Simulation summary

TiSnSSe3 (space group P3m1) / r2SCAN+D3(BJ) / a-axis lattice constant 3.659 Å / unit cell dimension c 24.25 Å
cubic Y6In2O (space group Fm-3m), Si at the In position, 1 in 8 / r²SCAN / a-axis lattice constant 9.645 Å / mean dopant–neighbour distance over the 12 closest atoms 3.347 Å / ΔV/V (per-atom volumes) -1.154 %
In5AlP4Sb2 (space group P1), Ru substituting for In (site 1 of 5), 1 in 20 / r²SCAN / a-axis lattice constant 4.251 Å / b-axis lattice constant 7.365 Å / unit cell dimension c 11.33 Å / mean dopant–neighbour distance over the 4 closest atoms 2.394 Å / ΔV/V (per-atom volumes) -1.399 %
hexagonal Zr2MoB6 (space group P6/mmm), Sc at the Zr position, 1 in 12 / PBEsol / a-axis lattice constant 5.366 Å / unit cell dimension c 3.437 Å / mean dopant–neighbour distance over the 12 closest atoms 2.475 Å / ΔV/V (per-atom volumes) -0.332 %
cubic FeCo7 (space group Fm-3m) / PBEsol / a-axis lattice constant 6.960 Å
monoclinic ZrMo2O8 (space group C2/c), Sc at the Zr position, 1 in 4 / r²SCAN / a-axis lattice constant 11.49 Å / b-axis lattice constant 7.904 Å / unit cell dimension c 7.505 Å / mean dopant–neighbour distance over the 8 closest atoms 2.226 Å / ΔV/V (per-atom volumes) 0.032 %
MnCo2Sn (space group Fm-3m) / r²SCAN / a-axis lattice constant 5.951 Å; vs experiment: a = 5.984 Å
YZnGeN3 (space group Cc), In substituting for Ge, 1 in 6 / r²SCAN / a-axis lattice constant 10.43 Å / b-axis lattice constant 5.935 Å / unit cell dimension c 5.227 Å / mean dopant–neighbour distance over the 4 closest atoms 2.120 Å / ΔV/V (per-atom volumes) 2.029 %
cubic CrNi7 (space group Fm-3m), Pd at the Ni position (next to 12 Ni), 1 in 28 / r²SCAN / a-axis lattice constant 7.050 Å / mean dopant–neighbour distance over the 12 closest atoms 2.539 Å / ΔV/V (per-atom volumes) 1.495 %
orthorhombic TiCl2 (space group Fmm2) / r2SCAN+D3(BJ) / a-axis lattice constant 3.250 Å / b-axis lattice constant 12.57 Å / unit cell dimension c 5.610 Å
PdCuZn2 (space group Fm-3m) / r²SCAN / a-axis lattice constant 5.971 Å
orthorhombic Fe3CoPt2Ni2 (space group Pmmm), Al at the Fe position (next to 4 Fe, 4 Ni and 4 Pt), 1 in 12 / PBEsol / a-axis lattice constant 3.632 Å / b-axis lattice constant 3.702 Å / unit cell dimension c 7.202 Å / mean dopant–neighbour distance over the 12 closest atoms 2.611 Å / ΔV/V (per-atom volumes) 0.462 %
AlB2-type YB2 (space group P6/mmm), Na substituting for Y, 1 in 8 / r²SCAN / a-axis lattice constant 3.273 Å / unit cell dimension c 3.884 Å / mean dopant–neighbour distance over the 12 closest atoms 2.724 Å / ΔV/V (per-atom volumes) -1.134 %
tetragonal ZrTiSn (space group I4/mmm) / r²SCAN / a-axis lattice constant 4.041 Å / unit cell dimension c 15.53 Å / calculated density 6.751 g cm⁻³ / average nearest-neighbor distance ⟨dNN⟩ 2.893 Å / shortest interatomic distance 2.858 Å
tetragonal BaIn4Ge2 (space group P4_2/mnm), Si at the Ge position, 1 in 8 / r²SCAN / a-axis lattice constant 9.135 Å / unit cell dimension c 4.517 Å / mean dopant–neighbour distance over the 6 closest atoms 2.900 Å / ΔV/V (per-atom volumes) -0.515 %
monoclinic Ag2CO3, Mo at the Ag position, 1 in 12 / r²SCAN / a-axis lattice constant 3.200 Å / b-axis lattice constant 9.722 Å / unit cell dimension c 4.903 Å / mean dopant–neighbour distance over the 3 closest atoms 2.179 Å / ΔV/V (per-atom volumes) 1.193 %
Ta2WMoSe8 (space group P-6m2) / r2SCAN+D3(BJ) / a-axis lattice constant 3.375 Å / unit cell dimension c 25.93 Å
monoclinic Pb3SnS4 (space group Pm), Sb at the Sn position, 1 in 4 / rVV10 / a-axis lattice constant 6.019 Å / b-axis lattice constant 4.230 Å / unit cell dimension c 8.515 Å / mean dopant–neighbour distance over the 6 closest atoms 2.928 Å / ΔV/V (per-atom volumes) 0.055 %
D022 NbAl3 (space group I4/mmm), As substituting for Al (site 1 of 2), 1 in 27 / r²SCAN / a-axis lattice constant 3.828 Å / unit cell dimension c 8.616 Å / mean dopant–neighbour distance over the 12 closest atoms 2.829 Å / ΔV/V (per-atom volumes) 0.100 %
rhombohedral Ba3NiO4 (space group R-3c), As at the Ni position, 1 in 4 / r²SCAN / a-axis lattice constant 7.808 Å / unit cell dimension c 16.88 Å / mean dopant–neighbour distance over the 3 closest atoms 1.765 Å / ΔV/V (per-atom volumes) 0.740 %
orthorhombic InS (space group Pnnm) / r²SCAN / a-axis lattice constant 4.697 Å / b-axis lattice constant 10.67 Å / unit cell dimension c 3.964 Å; vs experiment: a = 4.443, b = 10.642, c = 3.94 Å (diffraction, on the paper's own axes)
monoclinic ZrTi2N2O3 (space group C2/m) / HSE06 / a-axis lattice constant 10.14 Å / b-axis lattice constant 3.912 Å / unit cell dimension c 9.942 Å
NbFe2 (space group Fd-3m) / PBEsol / a-axis lattice constant 6.689 Å
orthorhombic TiNb3Mo4 (space group Pmmm), Hf at the Nb position (site 1 of 2), 8.33% Hf / r²SCAN / a-axis lattice constant 3.215 Å / b-axis lattice constant 4.547 Å / unit cell dimension c 9.032 Å / mean dopant–neighbour distance over the 8 closest atoms 2.819 Å / ΔV/V (per-atom volumes) 0.326 %